First-principles data

optB88-vdW predicts that K2MgC2O6 in R-3m has a theoretical direct band gap of 3.896 eV.
PBEsol gives tetragonal CaYSb in P4/nmm (in the unit cell of CaScSb) (remark: doubtful) a basal-plane ρe-ph at room temperature of 130.4 μΩ·cm, a 300 K lattice-scattering resistivity along c of 207.0 μΩ·cm, an electron-phonon coupling strength λ of 0.968 and an electron mean free path (EMFP) at room temperature of 5.837 nm.
HSE06+BSE gives monoclinic PNO in Cc ((001) in-plane biaxial strain of +3%) an Eb (lowest direct exciton) of 1.506 eV, a lowest optically allowed excitonic transition energy of 5.758 eV and a refractive index at 589 nm including excitonic effects of 1.858.
Experimentally, unstrained Ba2ScTaO6 (Fm-3m) has a band gap of 4.66 eV (powder, diffuse reflectance). evGW0@r2SCAN predicts that tetragonal Ba₂ScTaO₆ in I4/mmm (in the unit cell of Ba₂YTaO₆) has a theoretical E_gap of 5.01 eV.
HSE06 gives rhombohedral LiYSe₂ in R3m a theoretical E_gap of 2.49 eV.
Experimentally, TiIr (P4/mmm) has a volume of 14.74 Å³/atom (diffraction). r2SCAN gives L10 TiIr a volume per atom of 14.9 Å3/atom.
r2SCAN gives tetragonal ordered CdTe₀.₅S₀.₅ in P4̄m2 a κl,avg (300 K) of 4.964 W/m-K, a lattice contribution to the thermal conductivity normal to the c axis at room temperature of 5.318 W/m-K, a phonon thermal conductivity along the c-axis at room temperature of 4.256 W/m-K and an average lattice thermal conductivity of the isotopically pure crystal at room temperature of 5.055 W/m-K.
r2SCAN predicts that tetragonal Sr₂GaNbO₆ in I4/m has a lowest ω_opt(Γ) (< 0 if imaginary) of 15.06 1/cm.
PBEsol predicts that monoclinic Cs₂TiF₄Cl₂ in C2/m (P = 3 GPa) has a lowest ω_opt(Γ) (< 0 if imaginary) of 46.84 1/cm.
PET-OMat-S (machine-learned potential) predicts that orthorhombic TaRu₂ in Cmmm has a lowest ω_opt(Γ) (< 0 if imaginary) of 90.90 1/cm.
r2SCAN predicts that tetragonal Pd₅CdP in P4/mmm has a basal-plane ρe-ph at room temperature of 10.80 μΩ·cm, a 300 K lattice-scattering resistivity along c of 9.443 μΩ·cm, an electron-phonon coupling strength λ of 0.186 and an electron mean free path (EMFP) at room temperature of 16.62 nm.
r2SCAN gives Sc2SeI4 in I4/mmm a ρ of 5.271 g/cm3, an average nearest-neighbor distance ⟨dNN⟩ of 3.079 Å, a cell length a of 7.701 Å, a unit-cell parameter c of 7.186 Å and an avg. NN distance at the Sc site (8 neighbors) of 3.274 Å.
PET-OMAD-S (machine-learned potential) predicts that cubic SrPb₃S₄ in Pm3̄m has an aggregate shear-wave velocity VS of 2.014 km/s and a θD from elastic constants of 225.7 K.
PET-OMat-S+D3(BJ) (machine-learned potential) predicts that K2ThCu2S4 in C2/m (at 4.5 GPa) has a lowest ω_opt(Γ) (< 0 if imaginary) of 83.23 1/cm.
LDA gives RbYSeTe in R3m a harmonic average of the effective mass of holes over crystal directions of 0.366 m0.
AM05 predicts that hexagonal tungsten disilicide in P6₂22 (remark: doubtful: the gap is so narrow that the bands may be crossed or inverted) has a theoretical direct band gap of 0.699 eV.